Formula	Symmetry	Case	expt.	Theory	Remark	Result
beta-gallium oxide	C2/m	+3.38% shear deformation between [001] and [010]	unstrained Ga2O3 (β, C2/m): smallest direct gap 4.9 eV (ARPES)	PBEsol	-	calculated min. direct gap 2.238 eV
CoNi<sub>3</sub>Al<sub>4</sub>	R-3m	biaxially strained by +3% in the (0001) plane	-	SCAN	-	average DOS within approximately ±0.2 eV of the Fermi level 0.534 states/eV per atom
TlGaPAs	Pmm2	biaxially strained by -1.5% in the (001) plane	-	PBEsol	-	ΔE vs. the undeformed cell 3.341 meV/atom; half-trace of the in-plane stress tensor (compression negative) -1.423 GPa
Hf<sub>2</sub>Au	I4/mmm	-	-	PBEsol	-	average DOS within approximately ±0.2 eV of the Fermi level 0.362 states/eV per atom; mean Fermi velocity ⟨v<sub>F</sub>⟩ 4.945 10⁵ m/s
rutile NbO2	P42/mnm	at 6 GPa	NbO2 (C4 (rutile type), P42/mnm) at ambient pressure: a = 4.82, c = 2.98 Å; NbO2 (rutile type, P42/mnm) at ambient pressure: density 5.9 g/cm³	PBEsol	-	a 4.885 Å; unit-cell parameter c 2.862 Å; mass per unit volume 6.072 g cm⁻³; mean distance to the closest neighbouring atom 1.993 Å
Li<sub>2</sub>HgFeF<sub>7</sub>	Imma	-	-	PBE+U	-	formation energy per atom -2.5 eV atom⁻¹
CoPdSbAs	Pmm2	biaxially strained by -1.2% in the (001) plane	-	r2SCAN	-	average DOS within approximately ±0.2 eV of the Fermi level 0.533 states/eV per atom; ΔE vs. the undeformed cell 2.639 meV/atom; half-trace of the in-plane stress tensor (compression negative) -2.039 GPa
ordered In<sub>0.5</sub>Al<sub>1.5</sub>S<sub>3</sub>	Cm	-	-	r2SCAN	-	mean distance between the S site and its first-shell neighbors 2.364 Å
Li<sub>2</sub>TaAsO<sub>6</sub>	R3	biaxially strained by +1.2% in the (0001) plane	-	PBE	-	electron band mass 0.69 m_0
NiAs-type manganese selenide	-	-	-	r2SCAN	-	maximum spin magnetic moment on a single atom 4.292 μ_B
ordered Sn<sub>0.5</sub>Ge<sub>0.25</sub>Si<sub>0.25</sub>	P3m1	-	-	PBE	-	volume 29 A^3/atom
tetragonal SrTiO3	I4/mcm	+3% uniaxial strain along [001]	-	PBEsol	doubtful	direction-averaged hole mass m<sub>h</sub> (harmonic mean) 2.856 m_0
CaZnCl<sub>4</sub>	-	2D sheet	-	HSE06	-	electron affinity (EA) 3.0 eV
Ge5Sn3	P3m1	-	-	GFN1-xTB (tight binding)	-	volume 27 A^3/atom
SbNb2AsO10	Pm	-	-	PBEsol	-	average DOS within approximately ±0.4 eV of the Fermi level 0.083 states/eV per atom
ZrAg	R-3m	-	-	LDA	-	average DOS within approximately ±0.2 eV of the Fermi level 1.085 states/eV per atom; mean Fermi velocity ⟨v<sub>F</sub>⟩ 3.923 10⁵ m/s
CuGaCd	Pmmm	biaxially strained by -2.25% in the (001) plane	-	PET-MAD-S 1.6 (machine-learned potential)	-	volume 17 A^3/atom
Hg4SSe2Te	P3m1	-	-	PBE	doubtful: it includes the strain energy of another functional's geometry	formation energy per atom -0.2 eV atom⁻¹
H<sub>2</sub>ZnO<sub>2</sub>	-	2D sheet, isotropic in-plane strain of +2%	-	r2SCAN	-	ΔE vs. the undeformed cell 4.209 meV/atom; mean in-plane stress (σ<sub>xx</sub> + σ<sub>yy</sub>)/2 (negative in compression) 1.859 N/m
Si<sub>7</sub>C<sub>9</sub>	Pmm2	at 1 gigapascals	-	rVV10	-	average DOS within approximately ±0.4 eV of the Fermi level 0.072 states/eV per atom
LaLuAl<sub>2</sub>O<sub>6</sub>	Imm2	at the lattice parameters of LaScAl<sub>2</sub>O<sub>6</sub>	-	PBE	-	mean distance to the closest neighbouring atom 1.979 Å; average Lu-site bond length (5 nearest neighbors) 2.265 Å
MnCo3	P4/mmm	-	Co0.75Mn0.25 (alloy, Fm-3m): ordered moment 0.6 μB (for Co, average moment)	revPBE	-	average DOS within approximately ±0.2 eV of the Fermi level 0.891 states/eV per atom; mean Fermi velocity ⟨v<sub>F</sub>⟩ 2.439 10⁵ m/s; electron spin polarization in an energy window around E<sub>F</sub> -62.90 %; maximum spin magnetic moment on a single atom 3.287 μ_B
ordered Si<sub>0.5</sub>Ge<sub>0.5</sub>	P-6m2	biaxially strained by +0.8% in the (10-10) plane	-	PBE	doubtful: the gap is so narrow that the bands may be crossed or inverted	calculated min. direct gap 0.145 eV
thortveitite-type cadmium pyroarsenate	-	-	-	PBEsol	-	average Cd-site bond length (6 nearest neighbors) 2.286 Å